Calculated properties

- Fe2PtAl3 [P4/mmm], +1% uniaxial strain along [100]: LDA density of states within about 0.2 eV of the Fermi level 0.752 states/eV per atom, spin polarisation near the Fermi level -34.81 %, largest spin moment on one atom 0.257 μB
- Fe$_{5}$Pt$_{4}$Ni intermetallic [#47]: HSEsol density of states within about 0.2 eV of the Fermi level 0.405 states/eV per atom, spin polarisation near the Fermi level -53.35 %, largest spin moment on one atom 3.456 μB
- TiNbC$_{2}$ (titanium niobium carbide) [#123]: r2SCAN calculated band gap 0.0 eV
- MgCl$_{2}$ (magnesium chloride), ultrathin sheet: LDA electron affinity 2.3 eV
- CsCrTe$_{2}$ (cesium chromium telluride) [#160], P = 1 GPa: PBEsol lattice constant a 4.089 Å, lattice constant c 25.11 Å, density 6.032 g/cm³, mean distance to the nearest neighbour 2.962 Å, shortest distance from Te to its first shell of neighbours 2.732 Å, longest distance from Te to its first shell of neighbours 2.741 Å
- M-type GdTaO$_{4}$ [#15]: PBEsol volume 12 Å³ per atom [measured: GdTaO4 (P2/c): volume = 12.61 Å³/atom (diffraction)]
- MgNa$_{2}$SnS$_{4}$ (magnesium sodium tin sulfide) [#82]: PBEsol bulk modulus 25 GPa
- ScFeO$_{3}$ (scandium iron oxide) [#167]: SCAN+rVV10 largest spin moment on one atom 4.169 μB [measured: ScFeO3 (R3c): ordered moment = 3.71 μB (for Fe, roughly, at 5 K)]